Computed values

HSE06 run on C15 TaV2 (#227) finished: a-axis length = 7.075 Å; vs experiment: a = 7.16 Å (MgCu2 type, neutron diffraction)
optB88-vdW run on åkermanite (Ca2MgSi2O7) finished: calculated smallest direct band-gap energy Eg,dir = 5.05 eV
B3LYP run on D024 HfPd3 (P63/mmc) finished: cell volume per atom = 16.5 Å³/atom; vs experiment: volume = 15.57 Å³/atom (diffraction)
r2SCAN+rVV10 run on Na2CdGe2Se6 (#9) finished: cell volume per atom = 27.1 Å³/atom; vs experiment: volume = 27.11 Å³/atom (296 K, diffraction)
r2SCAN+D4 run on Nb4AlC3 (P63/mmc) finished: a-axis length = 3.136 Å, length of lattice vector c = 24.222 Å; vs experiment: a = 3.12, c = 24.12 Å (MAX phase)
PBE0 run on NaH3Se2O6 (P21/c) finished: calculated E_gap = 6.76 eV; vs experiment: optical gap = 4.95 eV (α, single crystal, 293 K, optical absorption edge)
r2SCAN+D4 run on rock-salt YSb finished: single-crystal elastic constant C33 = 158 GPa, single-crystal elastic constant C44 = 28.5 GPa, single-crystal elastic constant C66 = 28.5 GPa
PBE run on CoGa3 (#136) finished: a-axis length = 6.261 Å, length of lattice vector c = 6.483 Å; vs experiment: a = 6.242, c = 6.441 Å (powder X-ray diffraction with Si internal standard)
SCAN run on CrF3 (#167) finished: local spin moment on Cr = 2.37 Bohr magnetons; vs experiment: ordered moment = 3 μB (for Cr, 4.2 K)
PBE+D3 run on helvite (Be3Mn4Si3O12S) (remark: D3 may have made this false) finished: single-crystal elastic constant C33 = 159 GPa, single-crystal elastic constant C44 = 50.6 GPa, single-crystal elastic constant C66 = 50.6 GPa
rVV10 run on rock-salt YbS (Fm-3m) finished: bulk modulus B = 66 GPa; vs experiment: bulk modulus = 72 GPa (298 K)
r²SCAN run on lillianite (Pb3Bi2S6) finished: a-axis length = 4.110 Å, b = 13.508 Å, length of lattice vector c = 20.825 Å; vs experiment: a = 4.09, b = 13.58, c = 20.51 Å (diffraction, on the paper's own axes)